- hexagonal germanium dioxide(0001), t_film = 5.7 Å: rigid-ion Morse (force field) E_surf 2.29 J/m²
- Ga3AlAs4 in P3m1, Si substituting for Al, 1 in 4: RPBE (remark: doubtful) net spin magnetization integrated over the cell 0.221 Bohr magnetons, maximum site-projected spin moment 0.048 Bohr magnetons
- rhombohedral antimony triiodide: LDA directionally averaged hole effective mass (harmonic mean) 1.040 m_0
- NbV4Si3 in #140: PET-MAD-S 1.6 (machine-learned potential) V/N 13.6 A^3/atom
- Sb2Ge3O9, Si substituting for Ge in a sheet, substitution level 1/6: r2SCAN ionization energy 6.68 eV
- Co2NiSi6 in #164, Sb substituting for Si (next to 1 Co and 3 Ni), substitution level 1/24: SevenNet-0 (machine-learned potential) ΔE_sub 0.92 eV
- WCoCuAl in P4mm, (110) surface, 3.9 Å film: PBEsol vacuum work function 4.47 eV
- TiCoSi in Pnma, (010) surface, 3.7 Å film: PBE calculated band gap 0.00 eV
- ordered Mg0.5Zn0.5O(1 0 0) in #31, t_film = 6.6 Å: PBE0@PBE calculated min. direct gap 4.692 eV [observed: Mg0.5Zn0.5O (alloy, P63mc): band gap = 4.5 eV (film)]
- Zn3InAlO6 in #160: HSE06@PBE calculated widest gap in the density of states around EF 3.194 eV, calculated E_LUMO − E_HOMO 3.194 eV
- indium vanadate-III: AM05 (remark: doubtful: it includes the strain energy of another functional's geometry) formation energy -2.03 eV per atom
- In2GaSe2S in #8: PBE+D3(BJ) average interlayer distance d 8.128 angstrom
- rutile tungsten dioxide(1 0 0), t_film = 15.0 Å: PBE E_surf 1.43 J/m²
- magnesium oxide, film, in (110) orientation,, ≈8 Å thick, Mg → Ni substitution at the outermost Mg sites: PBE net spin moment 0.12 μ_B/atom
- trigonal selenium: PBE+D3(BJ) directionally averaged hole effective mass (harmonic mean) 0.235 m_0 [observed: hole mass = 1.4 m_e (trigonal, density-of-states)]
- ordered Cd0.5Zn0.5O(11-20) in #156, t_film = 10.1 Å: PBEsol ionization energy 5.77 eV
- ordered GeS0.2Se0.4Te0.4(11-20) in #160, t_film = 8.0 Å: SevenNet-0 (machine-learned potential) E_surf 0.14 J/m²
- In2TeS2 in #9: PBEsol directionally averaged hole effective mass (harmonic mean) 0.832 m_0, modulus of rigidity (Hill average) 13.33 GPa, Hill Young's modulus EH 33.82 GPa, highest phonon frequency at q = 0 for the cell used in the calculation 328.6 cm-1, mixing energy relative to In2S3 and In2Te3 in the Imm2 structure 10.82 meV per atom, Poisson's ratio (Voigt–Reuss–Hill average) 0.268
- ordered W0.25Mo0.75Se1.5Te0.5 in #156, neutral antisite W on the Se sublattice (site 2 of 6), 36-atom simulation cell, with respect to the elemental phases: vdW-DF-cx (remark: doubtful: it includes the strain energy of another functional's geometry) formation energy 5.53 eV
- K4ZnP2 in #166, Se substituting for P, substitution level 1/8: PBEsol (remark: doubtful: the moment doesn't fit the electron count, so bands are partly filled on this k-mesh) net spin magnetization integrated over the cell 0.750 Bohr magnetons, maximum site-projected spin moment 0.027 Bohr magnetons
- vanadium tetrafluoride, O substituting for F (1-fold site) in a sheet, 6.25% O doping: PBE+U (remark: doubtful) calculated widest gap in the density of states around EF 2.411 eV
- gallium phosphate(1 0 0) in #82, t_film = 10.0 Å: PBE E_surf 0.86 J/m²
- Mg2PCl(11-20) in #187, t_film = 9.0 Å: LDA electron affinity (EA) 3.70 eV
- TiTaSi4 in #38: PBE V/N 14.7 A^3/atom